Simulation summary

With PBE+D3(BJ), we obtain for Si3C2Ge (Pmm2) (+1.6% biaxial strain in the (010) plane, other dimensions held) an electronic density of states near the Fermi level (within about 0.4 eV) of 0.143 states/eV per atom. With PBEsol, we obtain for KCu3MnS4 (P-43m, #215) (+1.5% biaxial strain parallel to (001)) an atomic volume of 20.5 Å3/atom. With PBE, we obtain for SnPbHf2O6 (Amm2) (-1% biaxial strain in the (010) plane) a computed minimum direct band gap of 2.440 eV. With MACE-MPA-0 (machine-learned potential), we obtain for Pb2SiC (Cm, #8) a minimum optical phonon frequency ω_min at the Γ point (imaginary modes negative) of 29.09 cm⁻¹. With PBE, we obtain for ZrNbN2 (P4/mmm) a ρ_calc of 7.696 g/cc, an average nearest-neighbour interatomic distance of 2.251 Å, a lattice parameter along the a axis of 3.184 Å, a cell length c of 4.515 Å and a mean distance between the niobium site and the 6 closest atoms of 2.253 Å. Calculations on ZrTiSi4 (Amm2, #38) (12 GPa) with PBEsol yield a lattice parameter along the a axis of 3.542 Å, a cell length b of 3.521 Å, a cell length c of 13.50 Å, a ρ_calc of 4.960 g/cc, an average nearest-neighbour interatomic distance of 2.480 Å and a minimum distance from Zr to its nearest neighbors of 2.603 Å. With PBE, we obtain for GeC (Cm, #8) a formation energy of 0.72 eV/atom. Calculations on Ge3Si (P3m1, #156) (-3% biaxial strain parallel to (0001)) with PW91 yield a strain energy per atom of 24.02 meV atom⁻¹ and an average of the two in-plane principal stresses (tension taken as positive) of -5.897 GPa. With PBE, we obtain for Mg2Zn3O5 (R3m, #160) a m_e* of 0.22 m_0. Calculations on CdAg (Pm-3m) with LAK yield a formation energy of -0.04 eV/atom. In experiments on it, the formation enthalpy is -10.9 kJ/mol (298 K). With PET-OMat-S (machine-learned potential), we obtain for AuBi3 (P4/mmm, #123) an atomic volume of 33.3 Å3/atom. With PBEsol, we obtain for ZrNbTi2Si4 (Pmmm, #47) a formation energy of -0.55 eV/atom. Calculations on Nowotny–Juza LiZnN with PET-OMat-S (machine-learned potential) yield an atomic volume of 10.0 Å3/atom. Experiment gives LiZnN (F-43m) a volume of 9.67 Å³/atom (diffraction). With MACE-MPA-0 (machine-learned potential), we obtain for Ni3Au3Sn2 (P-6m2) a formation energy of 0.01 eV/atom. With LDA, we obtain for Ga3P2As (P3m1) a ρ_calc of 4.704 g/cc, an average nearest-neighbour interatomic distance of 2.347 Å, a lattice parameter along the a axis of 3.862 Å, a cell length c of 9.458 Å and a mean distance between the gallium site and the 4 closest atoms of 2.365 Å. Calculations on δ-HfN with r2SCAN yield a bulk modulus B_0 of 292 GPa. In experiments on it, the bulk modulus is 260 GPa. With PBEsol, we obtain for CaZn2NSb (Pmmm, #47) (1.5 GPa) an electronic density of states near the Fermi level (within about 0.2 eV) of 0.277 states/eV per atom. With rev-vdW-DF2, we obtain for Li4Pt2AgAl (R-3m, #166) an electronic density of states near the Fermi level (within about 0.2 eV) of 0.268 states/eV per atom. Calculations on Sc3AlN4 (P4/mmm, #123) (under uniaxial strain of +2.4% in the [110] direction) with PET-OMAD-S+D3(BJ) (machine-learned potential) yield an atomic volume of 10.4 Å3/atom. With PBE, we obtain for Ca2NiWO6 (I4/m) (on the lattice of Sr2NiWO6) a largest single-site spin moment (m_max) of 1.589 Bohr magnetons. Measurements on Ca2NiWO6 (P21/c) find an ordered moment of 1.94 μB (for Ni, at 10 K, by neutron diffraction, on a powder). Calculations on Tc (Fm-3m) with r2SCAN yield an atomic volume of 14.2 Å3/atom. In experiments on Tc (P63/mmc), the volume is 14.30 Å³/atom (diffraction). Calculations on YInGaSb3 (C2/m, #12) with optB88-vdW yield an electronic density of states near the Fermi level (within about 0.4 eV) of 0.510 states/eV per atom. With PET-OMat-S (machine-learned potential), we obtain for In5AlP6 (P3m1, #156) a minimum optical phonon frequency ω_min at the Γ point (imaginary modes negative) of 35.26 cm⁻¹. Calculations on C15 ZrFe2 with PBEsol yield a ρ_calc of 8.083 g/cc, an average nearest-neighbour interatomic distance of 2.593 Å, a lattice parameter along the a axis of 6.935 Å and a mean distance between the iron site and the 6 closest atoms of 2.452 Å. Measurements on it find a density of 7.7 g/cm³ and a = 7.065 Å (C15).